Computed values

## ordered PbTe0.75Se0.25 in Pm-3m, no. 221, uniaxial strain ∥ [110]: -1%
LDA results
volume per atom: 30.7 Å3/atom

## NaLiS2 in P-3m1
PBE results
remark: doubtful: it includes the strain energy of another functional's geometry
E_form: -0.85 eV atom⁻¹

## ZrTi3O8 in C222
PBEsol results
mass density: 4.162 g/cc
nearest-neighbor distance averaged over all atoms: 1.938 Å
cell length a: 5.405 Å
cell length b: 9.894 Å
lattice constant c: 5.414 Å
mean Zr-site bond distance (CN = 6): 2.065 Å

## Se in P3121, no. 152, +3% isotropic strain within the (0001) plane
PET-OMat-S+D3(BJ) (machine-learned potential) results
volume per atom: 26.4 Å3/atom
measured: unstrained Se (P3221): volume 27.10 Å³/atom (diffraction)